Benchmark for C11H16N2O6Zn (P1)

### Volume
| source | value | notes |
|---|---|---|
| r²SCAN+rVV10 | 8.6 Å³/atom | calculated |
| measured | 9.00 Å³/atom | 296 K, diffraction |